Formula  Space group  System  Theory  Remark  Result  experimental value
U2PN2  P-3m1  -  DFT-LDA  -  near-Fermi-level density of states (DOS, window half-width ≈ 0.2 eV) 1.813 states/eV per atom; spin polarization ratio near the Fermi energy 27.74 %; maximum site-projected spin moment 0.369 Bohr magnetons  ordered moment = 1.7 μB (for U, 4 K, neutron diffraction)
(100) SnZnPdIr surface  I-4m2  12.4 Å thick  MS0  -  near-Fermi-level density of states (DOS, window half-width ≈ 0.2 eV) 0.381 states/eV per atom  -
(110) Al4NiPtRu2 surface  P4mm  8.5 Å thick  GGA-PBEsol  doubtful  near-Fermi-level density of states (DOS, window half-width ≈ 0.2 eV) 0.517 states/eV per atom  -
La3P2S  P-3m1  (11-20) surface, 4.2 Å film  r2SCAN+SOC  -  near-Fermi-level density of states (DOS, window half-width ≈ 0.2 eV) 0.391 states/eV per atom  -
(001) VTaB3 surface  Cmcm  6.1 Å thick  r²SCAN  -  near-Fermi-level density of states (DOS, window half-width ≈ 0.2 eV) 0.340 states/eV per atom  -
BiAgYb  P6_3mc  -  EV93  -  near-Fermi-level density of states (DOS, window half-width ≈ 0.2 eV) 0.062 states/eV per atom  -
WB2 (tungsten diboride)  R-3m  (10-11) surface, 12.3 Å thick  GGA-PBEsol  -  near-Fermi-level density of states (DOS, window half-width ≈ 0.2 eV) 0.296 states/eV per atom  -
CoAu2Zn5  I4/mmm  (100) surface, 7.9 Å film  r2SCAN+rVV10  -  near-Fermi-level density of states (DOS, window half-width ≈ 0.2 eV) 0.343 states/eV per atom  -
(100) TaZrC2 surface  P4/nmm  4.8 Å thick  r2SCAN+SOC  -  near-Fermi-level density of states (DOS, window half-width ≈ 0.2 eV) 0.387 states/eV per atom  -
Mo2V  C2/m  -  DFT-LDA  -  near-Fermi-level density of states (DOS, window half-width ≈ 0.2 eV) 0.554 states/eV per atom  -
ZnPd6Si  I4/mmm  -  r²SCAN  -  near-Fermi-level density of states (DOS, window half-width ≈ 0.2 eV) 0.425 states/eV per atom  -
HfIrCoAl  F-43m  -  HSE  -  near-Fermi-level density of states (DOS, window half-width ≈ 0.2 eV) 0.196 states/eV per atom; spin polarization ratio near the Fermi energy 100 %; maximum site-projected spin moment 1.546 Bohr magnetons  -
(110) SnAg5Mg4 surface  P4/mmm  9.6 Å thick  r2SCAN+D3(BJ)-ATM  -  near-Fermi-level density of states (DOS, window half-width ≈ 0.2 eV) 0.315 states/eV per atom  -
Ba2NiCu  R3m  (11-20) surface, 4.3 Å film  DFT-LDA  -  near-Fermi-level density of states (DOS, window half-width ≈ 0.2 eV) 0.851 states/eV per atom  -
PdTa8  -  film, in (100) orientation,, thickness ~10 Å, V replacing the outermost Ta atoms  HSE  -  near-Fermi-level density of states (DOS, window half-width ≈ 0.2 eV) 0.717 states/eV per atom; spin polarization ratio near the Fermi energy 2.58 %; maximum site-projected spin moment 2.390 Bohr magnetons  -
(001) MnP-type rhodium germanide surface  -  6.5 Å thick  r²SCAN  -  near-Fermi-level density of states (DOS, window half-width ≈ 0.2 eV) 0.469 states/eV per atom  -
(111) Pb3Yb surface  Pm-3m  11.1 Å thick  HSE  doubtful  near-Fermi-level density of states (DOS, window half-width ≈ 0.2 eV) 0.341 states/eV per atom  -
(11-20) Ga2Ni3Mn surface  P-3m1  8.1 Å thick  vdW-DF2  -  near-Fermi-level density of states (DOS, window half-width ≈ 0.2 eV) 0.660 states/eV per atom; spin polarization ratio near the Fermi energy -22.63 %; maximum site-projected spin moment 3.666 Bohr magnetons  -
Heusler MgNi2In  Fm-3m  -  MGGAC  -  near-Fermi-level density of states (DOS, window half-width ≈ 0.2 eV) 0.582 states/eV per atom; avg. Fermi velocity vF 5.839 10⁵ m/s  -
ZrCd  P4/nmm  -  r2SCAN+SOC  -  near-Fermi-level density of states (DOS, window half-width ≈ 0.2 eV) 0.693 states/eV per atom; avg. Fermi velocity vF 4.004 10⁵ m/s  -
Zn2Al7  P-31m  -  GGA-PBEsol  -  near-Fermi-level density of states (DOS, window half-width ≈ 0.2 eV) 0.352 states/eV per atom  -
(11-20) SnNiSb2 surface  P3m1  4.1 Å thick  r²SCAN  -  near-Fermi-level density of states (DOS, window half-width ≈ 0.2 eV) 0.689 states/eV per atom  -
SrCa2Ga2  P4/mbm  (101) surface, 7.7 Å film  v2-sregTM  doubtful  near-Fermi-level density of states (DOS, window half-width ≈ 0.2 eV) 0.677 states/eV per atom  -
InAuCo  P3m1  -  vdW-DF-cx  -  near-Fermi-level density of states (DOS, window half-width ≈ 0.2 eV) 0.811 states/eV per atom; spin polarization ratio near the Fermi energy -38.44 %; maximum site-projected spin moment 0.986 Bohr magnetons  -
Pb2Ti6O  P-3m1  -  GGA-PBEsol  -  near-Fermi-level density of states (DOS, window half-width ≈ 0.2 eV) 0.996 states/eV per atom  -
Zn2CaSb2  Amm2  -  DFT-LDA  -  near-Fermi-level density of states (DOS, window half-width ≈ 0.2 eV) 0.104 states/eV per atom  -
Pt2Hf  -  film, in (101) orientation,, ~13 Å slab cut parallel to {301} of the tetragonal parent structure, with Pd occupying the outermost Pt sites  GGA-PBEsol  -  near-Fermi-level density of states (DOS, window half-width ≈ 0.2 eV) 0.428 states/eV per atom  -
La3Si2C2  I4/mmm  -  GGA-PBEsol  -  near-Fermi-level density of states (DOS, window half-width ≈ 0.2 eV) 0.703 states/eV per atom  -
(110) Zn3CuHf4 surface  P4/mmm  11.4 Å thick  BEEF-vdW  -  near-Fermi-level density of states (DOS, window half-width ≈ 0.2 eV) 0.951 states/eV per atom  -
Ti5CrRh4  P4/mmm  (110) surface, 8.4 Å film  r²SCAN  doubtful  near-Fermi-level density of states (DOS, window half-width ≈ 0.2 eV) 0.746 states/eV per atom; spin polarization ratio near the Fermi energy -8.92 %; maximum site-projected spin moment 3.359 Bohr magnetons  -
(100) Ga2Pd7Sc surface  I4/mmm  4.0 Å thick  HISS  doubtful  near-Fermi-level density of states (DOS, window half-width ≈ 0.2 eV) 0.376 states/eV per atom  -
MnAl (manganese aluminum)  P4/mmm  -  WC  -  near-Fermi-level density of states (DOS, window half-width ≈ 0.2 eV) 0.539 states/eV per atom; avg. Fermi velocity vF 4.681 10⁵ m/s; spin polarization ratio near the Fermi energy -38.71 %; maximum site-projected spin moment 2.251 Bohr magnetons  MnAl (τ, P4/mmm): ordered moment = 1.94 μB (for Mn)